Simulation summary

Formula  Symmetry  System  Functional  Remark  Result  experiment
TiVCo4Sn2  P4/mmm  1/1 superlattice  LDA (VWN)  -  largest spin moment on one atom 0.903 μB  -
RuRhCo2  P3m1  -  PET-OMat-S (machine-learned potential)  -  volume 12.6 Å³/atom  -
Zn3Cd3S2Se2Te2  Pc  2/2 superlattice  PET-OMat-S (machine-learned potential)  -  formation energy -0.59 eV/atom  -
TiMoSe2S2  P-6m2  2/2 superlattice  GFN1-xTB (tight binding)  doubtful: it relaxed to a cell whose proportions differ from the given one's by over 8%  highest zone-centre vibration of the computed cell 379.8 cm⁻¹  -
InGaS2  -  atomically thin sheet  PBE+D3(BJ)  doubtful  ionization energy 6.55 eV  -
Ti2MoWC2  P3m1  2/2 superlattice  DFT-LDA  -  density of states within about 0.4 eV of the Fermi level 0.547 states/eV per atom  -
SbNbC2  -  atomically thin sheet, double layer, interlayer rotation 180°, Sb–Sb eclipsed across the interface  SCAN  doubtful  electron affinity 5.61 eV  -
PtO2  -  atomically thin sheet, two stacked monolayers, same orientation, oxygen above deeper-lying oxygen  DFT-LDA  -  ionization energy 6.96 eV  -
MgSc2O4  I4/mmm  -  DFT (r2SCAN)  -  volume 10.8 Å³/atom  -
rock-salt AgCl  Fm-3m  -  DFT (r2SCAN)  -  mean electron effective mass 0.29 m_e  electron mass = 0.43 m_e
ZrSnS2TeSe  P3m1  1/1 superlattice  DFT-LDA  -  formation energy -0.89 eV/atom  -
Li4Hf2TaV  Pmm2  2/2 superlattice  DFT (PBEsol)  -  mean distance from V to its 12 nearest neighbours 2.915 Å  -
PdAuSn8  C222  -  DFT (r2SCAN)  -  density of states within about 0.4 eV of the Fermi level 0.378 states/eV per atom  -
NaAgO  P4/mmm  2 + 2 superlattice  DFT (r2SCAN)  -  volume 14.7 Å³/atom  NaAgO (I-4m2): volume = 17.37 Å³/atom (diffraction)
InGaSe2  -  sheet, two layers, turned 180°, Se over Se  PBE+D3  doubtful  electron affinity 4.71 eV  -
Cd2Hg2SeSTe2  Pmm2  1/1 superlattice  DFT (PBEsol)  -  formation energy -0.30 eV/atom  -
LaThZn4  Pmma  2 + 2 superlattice  DFT (PBEsol)  -  formation energy -0.29 eV/atom  -
Rh2SiGe  P21/c  2/2 superlattice  DFT (r2SCAN)  -  volume 14.4 Å³/atom  -
FeSeS  P2/m  1/1 superlattice  DFT (PBEsol)  -  mean distance from S to its 4 nearest neighbours 2.314 Å; mean distance from Se to its 4 nearest neighbours 2.333 Å  -
Sn2S3Se  P3m1  -  DFT-LDA  -  calculated band gap 0.45 eV  -
TaNbN2  Pmm2  4/4 superlattice  DFT-LDA  doubtful: it includes the strain energy of another functional's geometry  formation energy -1.75 eV/atom  -
FeNiSeTe  P-6m2  4/4 superlattice  DFT (PBE)  -  calculated band gap 0.00 eV  -
Al2SbAs  P-4m2  1/1 superlattice  PBE+D3(BJ)  -  transverse speed of sound in a polycrystal 2.905 km/s; elastic Debye temperature 325.8 K  -
BiSbSe2Te  -  atomically thin sheet, bilayer, 180° twist, Se on top of Te  HSEsol  doubtful  ionization energy 5.66 eV  -
TaS2  -  atomically thin sheet  PET-OMat-S (machine-learned potential)  doubtful: it includes the strain energy of another functional's geometry  formation energy -1.04 eV/atom  -
Ce2TeI2  -  atomically thin sheet, double layer, interlayer rotation 180°, I–I eclipsed across the interface  PBE+D3(BJ)  -  work function 3.79 eV  -
MoGeSi  Cmcm  -  PET-OMat-S (machine-learned potential)  -  elastic Debye temperature 581.3 K  -
WSeS  P-3m1  2/2 superlattice  r2SCAN+D3(BJ)  -  volume 19.2 Å³/atom  -
WS2  -  atomically thin sheet  hybrid DFT (HSE06)  -  ionization energy 6.21 eV  -
PbSiSnGe  Pm  1 + 1 superlattice  PBE+D3(BJ)  -  density of states within about 0.4 eV of the Fermi level 0.201 states/eV per atom  -
SiGeO4  Pmma  2 + 2 superlattice  DFT (r2SCAN)  -  density 2.433 g/cm³; mean distance to the nearest neighbour 1.640 Å; lattice constant a 5.388 Å; lattice constant b 5.416 Å; lattice constant c 7.706 Å; mean distance from Si to its 4 nearest neighbours 1.609 Å  -
Re2SSeTe2  P3m1  -  rev-vdW-DF2  -  formation energy 0.01 eV/atom  -